Task: estimate the r2SCAN+D4+SOC result for RbThCuS3 [Cmcm, No. 63] (remark: doubtful).
Answer: hole mass (harmonic mean over directions) 1.166 m_e

Task: estimate the PBEsol result for TiCu [P6_3/mmc, No. 194].
Answer: density of states within about 0.2 eV of the Fermi level 1.107 states/eV per atom and mean Fermi velocity 2.878 10⁵ m/s

Q: What does PBE+D3(BJ) give for WMoS2Se2 [Cm, No. 8] (biaxially strained by -1.5% in the (100) plane)?
A: The hole mass (harmonic mean over directions) is 0.871 m_e, the energy relative to the unstrained cell is 7.042 meV/atom and the mean in-plane stress, positive in tension is -4.015 GPa.

Q: What does PET-MAD-S 1.6 (machine-learned potential) give for Sn2GeTe3 [P-3m1] (-1% biaxial strain in the (11-20) plane)?
A: The energy relative to the unstrained cell is 1.516 meV/atom and the mean in-plane stress, positive in tension is -0.820 GPa.

Q: What does rigid-ion Morse (force field) give for SnGe2SiO8 [C2/m, No. 12]?
A: The shear modulus (Hill average) is 143.3 GPa, the Young's modulus (Hill average) is 364.7 GPa, the Poisson's ratio (Hill average) is 0.272, the longitudinal speed of sound in a polycrystal is 8.754 km/s, the transverse speed of sound in a polycrystal is 4.898 km/s and the elastic Debye temperature is 760.4 K.

Q: What does GW (G0W0 from PBE) give for 2H-WTe2 [P63/mmc]?
A: The calculated band gap is 1.1 eV.
When WTe2 (1T' monolayer, Pmn21) is measured, the band gap is 0.06 eV (monolayer, film, doped, ARPES).

Q: What does PET-OMAD-S (machine-learned potential) give for Zr4O7Te [Pmm2, No. 25] (ε = +2.4% along [010], all other strain components zero)?
A: The energy relative to the unstrained cell is 5.340 meV/atom and the uniaxial stress, positive in tension is 4.940 GPa.

Q: What does HSE06+D3(BJ)-ATM give for Ca2Ga2O5 [Ima2]?
A: The calculated band gap is 3.7 eV.

Q: What does PBEsol give for Mn2PCl [P3m1] (spins alternating (0001) planes) (remark: doubtful)?
A: The lattice constant a is 2.997 Å, the density is 4.934 g/cm³ and the mean distance to the nearest neighbour is 2.244 Å.

Q: What does PBE give for CsKTeCl6 [F-43m, No. 216] (under uniaxial strain of -2% in the [110] direction)?
A: The volume is 32 Å³/atom.

Q: What does HSE06+D3(BJ) give for a sheet of SnGeSe4?
A: The electron affinity is 5.4 eV.

Task: estimate the PET-MAD-S 1.6 (machine-learned potential) result for Hg4S3Te [I-42m, No. 121].
Answer: volume 28 Å³/atom

Task: estimate the PBEsol result for SnSi3C2Ge2 [Cm] (-2% uniaxial strain along [001]).
Answer: volume 16 Å³/atom

Q: What does SevenNet-0 (machine-learned potential) give for TiHf3C3N [R3m]?
A: The energy of formation is -1.2 eV/atom.

Task: estimate the PET-OMAD-S+D3(BJ) (machine-learned potential) result for Ba2ZrTiO6 [P4/mmm, No. 123] ((001)-plane biaxial strain: +3%, cell clamped out of plane).
Answer: energy relative to the unstrained cell 28.11 meV/atom and mean in-plane stress, positive in tension 10.38 GPa

Task: estimate the PBEsol result for an ultrathin sheet of zirconium(IV) selenide.
Answer: mean in-plane Young's modulus of the sheet 64.22 N/m

Task: estimate the GFN1-xTB (tight binding) result for Mo2S3Se [P3m1, No. 156] (remark: doubtful: it relaxed to a cell whose proportions differ from the given one's by over 8%; without LO-TO splitting).
Answer: top optical phonon 398 cm-1

Q: What does PBE give for wurtzite gallium(III) antimonide?
A: The lattice constant a is 4.380 Å, the lattice constant c is 7.219 Å, the density is 5.301 g/cm³, the mean distance to the nearest neighbour is 2.688 Å and the shortest distance from Ga to another atom is 2.688 Å.
As measured, GaSb (F-43m) has a density of 5.62 g/cm³ (298 K).

Q: What does RPBE+D3 give for zinc-blende gallium mononitride [F-43m, No. 216]?
A: The volume is 12 Å³/atom.
Experiment gives GaN (P63mc) a volume of 11.52 Å³/atom (diffraction).

Q: What does GW (G0W0 from PBE) give for Ca3PCl3 [Pm-3m, No. 221] (strained +3.6% in shear between [110] and [001])?
A: The calculated band gap is 3.3 eV.

Q: What does r2SCAN give for HfZrTi2O8 [Pmmm, No. 47]?
A: The volume is 12 Å³/atom.

Q: What does mBJ give for anatase-type tin(IV) oxide [I4_1/amd, No. 141]?
A: The calculated band gap is 2.8 eV.
In the lab, SnO2 (phase not stated) shows a band gap of 3.5 eV (approximate value, undoped n-type).

Task: estimate the PET-OMAD-S (machine-learned potential) result for CdZnTiSe4 [I-4, No. 82] (biaxially strained by +3% in the (001) plane).
Answer: volume 26 Å³/atom

Q: What does PBEsol give for BaMgTe4 [P2_1/c, No. 14]?
A: The energy of formation is -0.8 eV/atom.

Task: estimate the MACE-MPA-0 (machine-learned potential) result for MoW2NbC4 [Pmm2].
Answer: shear modulus (Hill average) 172.8 GPa, Young's modulus (Hill average) 454.4 GPa, Poisson's ratio (Hill average) 0.315, longitudinal speed of sound in a polycrystal 7.356 km/s, transverse speed of sound in a polycrystal 3.825 km/s and elastic Debye temperature 579.7 K

Q: What does WC give for YSc2InN4 [P4/mmm, No. 123]?
A: The calculated band gap is 0.3 eV.

Task: estimate the PBEsol result for TiVO4 [P-42_1m, No. 113] (biaxially strained by +1.5% in the (001) plane).
Answer: volume 10 Å³/atom

Q: What does modified Tersoff (force field) give for BC8 elemental silicon?
A: The energy relative to the C2/m structure is 89.17 meV/atom.

Task: estimate the PBE result for HfMoP2 [Imm2, No. 44] (under uniaxial strain of -0.8% in the [001] direction).
Answer: calculated band gap 0.0 eV

Task: estimate the PBE result for GaAl6As6P [R3m, No. 160].
Answer: hole mass (harmonic mean over directions) 0.215 m_e

Q: What does PBE+U give for Ba2VPtO6 [Fm-3m]?
A: The energy of formation is -2.3 eV/atom.

Q: What does PBEsol give for ZrTi3O8 [P2, No. 3] (under uniaxial strain of +1.6% in the [001] direction)?
A: The mean electron mass is 3.40 m_e.